- Al4PAs2Sb (P-4m2), on the lattice of Ga4PAs2Sb: r2SCAN (remark: without LO-TO splitting) highest optical phonon frequency at Γ 423 cm-1
- scandium telluride (ScTe) (P-6m2): r2SCAN phonon-limited in-plane resistivity ρab at 300 K 57.54 μΩ cm, ρc (phonon-limited, 300 K) 70.83 μΩ cm, λep 0.617, electron MFP at 300 K 2.310 nm
- Pt (Fm-3m), +0.75% biaxial strain in the (111) plane: MGGAC calculated band gap Eg 0.00 eV [experiment: unstrained Pt (Fm-3m): band gap 0 eV (a metal, no gap)]
- rubidium magnesium phosphide (Rb4MgP2) (R-3m), on the lattice of Rb4CdP2: r2SCAN lowest zone-centre optic mode frequency (negative when imaginary) 38.04 cm-1
- ordered Cs1.5Rb0.5NaP (P3m1): LDA (remark: doubtful: it includes the strain energy of another functional's geometry) enthalpy of formation -0.30 eV atom⁻¹
- Mg-Rh-Pt-Al compound MgRhPtAl (F-43m): RPA@r²SCAN enthalpy of formation -0.93 eV atom⁻¹
- Sc2YAlN4 (P3m1), on the lattice of Sc2InAlN4: r2SCAN static k value 11.7
- MgSiN2 (P3m1): PET-OMAD-S (machine-learned potential) single-crystal elastic constant C44 62.84 GPa, ν (Hill average) 0.275, polycrystalline P-wave velocity 9.344 km s⁻¹, transverse sound velocity vt of the polycrystalline aggregate 5.205 km s⁻¹, θD^el 778.5 K [experiment: MgSiN2 (Pna21): Poisson's ratio 0.246 (powder), longitudinal speed of sound 10.33 km/s (polycrystal), transverse speed of sound 5.99 km/s (polycrystal), Debye temperature 900 K (polycrystal, from elastic constants)]
- RbBiSTe (R3m): LDA enthalpy of formation -0.73 eV atom⁻¹
- Rb4I3BrF4 (Amm2), +1.5% uniaxial strain along [001], other dimensions held: r2SCAN (remark: without LO-TO splitting) highest optical phonon frequency at Γ 254 cm-1
- TcAgF6 (R-3): LDA calculated band gap Eg 0.00 eV
- Al4GeSb2Te (I-42m): LDA V/N 27.1 Å³/atom
- Mo-Ti-Mn compound Mo2Ti3Mn (R-3m): SevenNet-l3i5 (machine-learned potential) V/N 15.4 Å³/atom
- TiSiC2 (R3m), -1% uniaxial strain along [0001]: PBEsol V/N 11.5 Å³/atom
- sodium lutetium oxide (NaLuO2) (P63/mmc): r2SCAN enthalpy of formation -3.08 eV atom⁻¹
- zinc blende Si0.5Ge0.5: PBEsol calculated minimum direct band gap 1.625 eV